{"compound": "MgZn3S4", "space_group": "Pmn21, orthorhombic", "system": "(100) surface, film 3.8 angstroms in thickness", "method": "DFT (PBEsol)", "E_vac − E_VBM [eV]": 6.36}
{"compound": "CSi3", "space_group": "R3m", "system": "In substituting for Si (next to 3 C), 1 in 21", "method": "DFT (PBE)", "energy of substitution [eV]": -0.37}
{"compound": "CrB-type SrSi", "space_group": "Cmcm", "method": "DFT (PBE)", "enthalpy of formation [eV/atom]": -0.47, "lab value": "formation enthalpy -103.4 kJ/mol (powder, 298 K, Knudsen effusion mass spectrometry and weight loss)"}
{"compound": "Ge4Si3", "space_group": "Cm, monoclinic", "system": "point defect Vac_Si^0 (site 5 of 6), calculated in a cell of 42 atoms", "method": "DFT (PBEsol)", "mean outward relaxation of the nearest neighbours around the defect [Å]": -0.460, "largest host-atom relaxation distance [Å]": 0.951}
{"compound": "SnSiO4", "space_group": "C2221", "method": "SevenNet-l3i5+D3(BJ) (machine-learned potential)", "enthalpy of formation [eV/atom]": -2.06}
{"compound": "MgTiN2", "space_group": "Pnma, orthorhombic", "system": "point defect S_N (next to 2 Mg and 3 Ti), on 1 of 16 sublattice sites", "method": "r2SCAN meta-GGA", "remark": "doubtful", "total spin moment per cell [μ_B]": 0.270, "maximum spin magnetic moment on a single atom [μ_B]": 0.056}
{"compound": "AuCuSn2", "space_group": "P312, trigonal", "system": "(11-20) surface, film 7.3 angstroms in thickness", "method": "r2SCAN meta-GGA", "DOS within ~0.2 eV of E_F [states/eV per atom]": 0.514}
{"compound": "CuO", "system": "(101)-cut slab, t ≈ 8 Å, outermost O atoms replaced with S", "method": "DFT (PBEsol)", "E_vac − E_F [eV]": 5.31}
{"compound": "CoPd", "system": "(001) film, about 9 Å thick ({311} on the underlying cubic axes)", "method": "DFT (PBEsol)", "magnetic moment per atom [Bohr magnetons per atom]": 1.13}
{"compound": "CdZnS2", "space_group": "R3m, rhombohedral", "system": "(11-20) surface, film 5.9 angstroms in thickness", "method": "DFT-LDA", "remark": "doubtful: it includes the strain energy of another functional's geometry", "surface energy per unit area [J m⁻²]": 0.66}
{"compound": "rhombohedral BiI3", "space_group": "R-3, rhombohedral", "system": "nanosheet, 1-layer-thick film", "method": "DFT-LDA", "E_vac − E_VBM [eV]": 6.59, "lab value": "BiI3 (R-3): ionisation energy 6.3 eV (film, ultraviolet photoelectron spectroscopy)"}
{"compound": "In2AlP3", "space_group": "P3m1, trigonal", "system": "(11-20) surface, film 6.2 angstroms in thickness", "method": "PET-OMat-S (machine-learned potential)", "surface energy per unit area [J m⁻²]": 0.67}